According to DFT-LDA, chalcopyrite lithium gallium ditelluride (space group I-42d, no. 122) (remark: without LO-TO splitting) has an ω_max(Γ) of 344 cm-1. Experimentally, it has a highest zone-centre phonon of 340 cm⁻¹ (Raman and infrared spectra).
At the PET-OMat-S (machine-learned potential) level, CsZr2P2 (space group I4/mmm, no. 139) (remark: without LO-TO splitting) shows an ω_max(Γ) of 326 cm-1.
According to RPBE, In2PAs (space group P-4m2) (remark: without LO-TO splitting) has an ω_max(Γ) of 274 cm-1.
At the PET-OMat-S (machine-learned potential) level, Cd5S2Se2Te (space group I-4m2, no. 119) (-3% strain applied along the [001] axis) (remark: without LO-TO splitting) shows an ω_max(Γ) of 247 cm-1.
According to SevenNet-l3i5 (machine-learned potential), a two-dimensional crystal of Sb2SeTe2 (-0.5% in-plane biaxial strain) (remark: without LO-TO splitting) has an ω_max(Γ) of 176 cm-1.
According to GGA-PBEsol, InCu3O2 (space group R-3m) (at 5 GPa) (remark: without LO-TO splitting) has an ω_max(Γ) of 609 cm-1.
According to PET-OMat-S (machine-learned potential), ZrWC2 (space group P-6m2, no. 187) (remark: without LO-TO splitting) has an ω_max(Γ) of 728 cm-1.
According to GGA-PBEsol, fluorite-type cobalt disilicide (space group Fm-3m, no. 225) ((001) biaxial strain, ε = -1.5%) (remark: without LO-TO splitting) has an ω_max(Γ) of 360 cm-1.
At the GGA-PBEsol level, 2H-copper indium oxide (remark: without LO-TO splitting) shows an ω_max(Γ) of 714 cm-1. In the lab, CuInO2 (3-layer polytype, R-3m) shows a highest zone-centre phonon of 678 cm⁻¹ (powder, Raman).
According to AM05, ScInN2 (space group R-3m, no. 166) (remark: without LO-TO splitting) has an ω_max(Γ) of 573 cm-1.
At the GFN1-xTB (tight binding) level, Ge5Si3 (space group P3m1, no. 156) (under uniaxial strain of -3.6% in the [0001] direction, other dimensions fixed) (remark: without LO-TO splitting) shows an ω_max(Γ) of 454 cm-1.
At the PET-OMat-S+D3(BJ) (machine-learned potential) level, Mg2SnSiN4 (space group I-4) (+1.5% uniaxial strain along [100], other dimensions held) (remark: without LO-TO splitting) shows an ω_max(Γ) of 754 cm-1.
At the GGA-PBEsol level, Li2CoCl4 (space group Cmmm, no. 65) (+1.6% strain applied along the [100] axis) (remark: without LO-TO splitting) shows an ω_max(Γ) of 335 cm-1.
According to GGA-PBEsol, Hg4TeSe3 (space group P-43m, no. 215) (remark: without LO-TO splitting) has an ω_max(Γ) of 162 cm-1.
According to PET-MAD-S 1.6+D3(BJ) (machine-learned potential), Ga2TeSe (space group P63mc) (remark: without LO-TO splitting) has an ω_max(Γ) of 296 cm-1.
At the GGA-PBEsol level, TiSi2O6 (space group C222) (at 6 GPa) (remark: without LO-TO splitting) shows an ω_max(Γ) of 1212 cm-1.
At the PET-OMat-S (machine-learned potential) level, ZrTi2PdSi4 (space group Pmmm, no. 47) (remark: without LO-TO splitting) shows an ω_max(Γ) of 375 cm-1.
According to MACE-MPA-0 (machine-learned potential), Zn2SeTe (space group P3m1, no. 156) (at p = 2 GPa) (remark: without LO-TO splitting) has an ω_max(Γ) of 206 cm-1.
According to MACE-MPA-0 (machine-learned potential), Co2PtSi6 (space group P-3m1, no. 164) (remark: without LO-TO splitting) has an ω_max(Γ) of 382 cm-1.
At the RPBE level, iron disilicide (space group P4/mmm, no. 123) (remark: without LO-TO splitting) shows an ω_max(Γ) of 539 cm-1.
According to SevenNet-0 (machine-learned potential), potassium metaarsenite (space group R-3m, no. 166) (remark: without LO-TO splitting) has an ω_max(Γ) of 367 cm-1.
At the GFN1-xTB (tight binding) level, indium mononitride ((10-10) biaxial strain, ε = +1%) (remark: without LO-TO splitting) shows an ω_max(Γ) of 427 cm-1. As measured, InN (F-43m) has a highest zone-centre phonon of 457 cm⁻¹ (film, Raman scattering).
According to GGA-PBE, tetragonal CsReO4 (space group I41/amd) (remark: without LO-TO splitting) has an ω_max(Γ) of 959 cm-1.
At the PET-OMat-S (machine-learned potential) level, ScZn3C2 (space group P6/mmm, no. 191) (remark: without LO-TO splitting) shows an ω_max(Γ) of 458 cm-1.
At the GGA-PBEsol level, In2NSb (space group P3m1, no. 156) (remark: without LO-TO splitting) shows an ω_max(Γ) of 459 cm-1.
According to PET-OMat-S+D3(BJ) (machine-learned potential), ZrO2 (space group P42/nmc) (at 7.5 GPa) (remark: without LO-TO splitting) has an ω_max(Γ) of 670 cm-1. In experiments on ZrO2 (tetragonal, P42/nmc) at ambient pressure, the highest zone-centre phonon is 648 cm⁻¹ (powder, Raman spectroscopy).
According to GGA-PBEsol, cotunnite (PbCl2) (space group Pnma) (-0.8% uniaxial strain along [100]) (remark: without LO-TO splitting) has an ω_max(Γ) of 219 cm-1.
At the PET-OMAD-S (machine-learned potential) level, Sc3In3GaN7 (space group R3m, no. 160) (remark: without LO-TO splitting) shows an ω_max(Γ) of 636 cm-1.
According to PET-OMat-S (machine-learned potential), Mn2NiAgSb2 (space group R3m) (remark: without LO-TO splitting) has an ω_max(Γ) of 226 cm-1.
According to DFT-LDA, cinnabar-type HgSe (space group P3221) (+2.25% biaxial strain in the (0001) plane) (remark: without LO-TO splitting) has an ω_max(Γ) of 203 cm-1. Experimentally, unstrained HgSe (F-43m) has a highest zone-centre phonon of 133 cm⁻¹ (90 K, Raman scattering).
At the PET-MAD-S 1.6 (machine-learned potential) level, In5BN6 (space group P31m) (remark: without LO-TO splitting) shows an ω_max(Γ) of 791 cm-1.
At the MACE-MPA-0 (machine-learned potential) level, Fe2CoPd (space group Pmmm, no. 47) (remark: without LO-TO splitting) shows an ω_max(Γ) of 254 cm-1.